First-principles data

Task: estimate the PBEsol0 result for CsPbBr₂Cl in P4/mmm (+0.8% (100) biaxial strain).
Answer: theoretical minimum vertical band gap 3.220 eV
Measurements on unstrained CsPbBr2Cl (alloy, Pnma) find a band gap of 2.59 eV.

Q: What does LDA give for InAlO₃ in R32 (+0.75% uniaxial strain parallel to [11̄00])?
A: The theoretical minimum vertical band gap is 2.826 eV.

Task: estimate the LDA result for a 2D sheet of HfZrSe₄ (uniaxial Δa/a_0 = +1%, with a the shortest lattice vector).
Answer: theoretical minimum vertical band gap 0.300 eV

Task: estimate the WC result for a 2D sheet of AuCl.
Answer: theoretical minimum vertical band gap 2.216 eV

Q: What does r2SCAN+rVV10 give for Sn2S3Se in Pm (+3% biaxial strain in the (100) plane)?
A: The theoretical minimum vertical band gap is 1.295 eV.

Task: estimate the r²SCAN result for Pb2YInSe5 in Cmc21.
Answer: theoretical minimum vertical band gap 1.682 eV

Q: What does HSE06@PBE give for Ga2PAs in Cm (+4.5% biaxial strain in the (001) plane, other dimensions held)?
A: The theoretical minimum vertical band gap is 0.549 eV.
In the lab, GaP0.5As0.5 (alloy, F-43m) shows a smallest direct gap of 2.04 eV (polycrystal, 1e+17 carriers per cm³, 300 K, electroreflectance).

Task: estimate the GFN1-xTB (tight binding) result for W₂SSe₃ in P3m1 (-0.75% (0001) biaxial strain).
Answer: theoretical minimum vertical band gap 1.785 eV